First-principles data

formula & symmetry & method & mean atomic volume [Å3/atom] & expt. \\
\hline
GdAu$_{3}$Al$_{7}$ & #167 & r2SCAN & 17.9 & volume 17.76 Å³/atom (diffraction) \\